First-principles data

TaCuO3 (space group C2/m) | r2SCAN+U | mean atomic volume: 13.8 Å³ per atom
Li4O3H3Br (space group P21/m) | DFT-HSE06 | mean atomic volume: 12.2 Å³ per atom; vs experiment: volume = 12.19 Å³/atom (diffraction)
Ir7Mn (space group Fm-3m) | DFT-r2SCAN | mean atomic volume: 14.1 Å³ per atom
Ni4ZnO5 (space group C2/m) | DFT-r2SCAN | mean atomic volume: 9.2 Å³ per atom
FeCuBi2O6 (space group R3) | r2SCAN+U | mean atomic volume: 12.1 Å³ per atom
dysprosium phosphide (space group Fm-3m) | DFT-r2SCAN | mean atomic volume: 22.7 Å³ per atom
Al2AgNaSe4 (space group I-4) | DFT-r2SCAN | mean atomic volume: 25.5 Å³ per atom
In7Pd3 (space group Im-3m) | DFT-r2SCAN | mean atomic volume: 21.4 Å³ per atom
cobalt borate phosphate (space group Cm) | r2SCAN+U | mean atomic volume: 11.1 Å³ per atom; vs experiment: volume = 11.00 Å³/atom (diffraction)
V4Cu3AgO12 (space group Im-3) | DFT-r2SCAN | mean atomic volume: 9.5 Å³ per atom; vs experiment: volume = 9.64 Å³/atom (300 K, diffraction)
BaVO3 (space group Pm-3m) | DFT-r2SCAN | mean atomic volume: 12.2 Å³ per atom
quadruple perovskite Fe4Cu3LaO12 | r2SCAN+U | mean atomic volume: 10.2 Å³ per atom; vs experiment: volume = 10.21 Å³/atom (100 K, diffraction)